First-principles data

With rev-vdW-DF2, we obtain for CH3SI (P21) a cell volume per atom of 17.0 Å³ per atom.
Calculations on YRhIn (Pnma) with DFT-PBE yield a cell volume per atom of 21.5 Å³ per atom.
With r2SCAN+U, we obtain for iron sesquioxide (Fe2O3) (P-3m1) a cell volume per atom of 10.8 Å³ per atom. Measurements on Fe2O3 (R-3c) find a volume of 10.09 Å³/atom (diffraction).
Calculations on Mg5As2O10 (P-1) with DFT-PBE yield a cell volume per atom of 11.1 Å³ per atom.